CsLi7(P2O7)2 (P-1): theory against experiment

Volume. In the lab it is 12.04 Å³/atom (293 K, diffraction). Calculations give 12.02 Å³/atom with DFT (r2SCAN).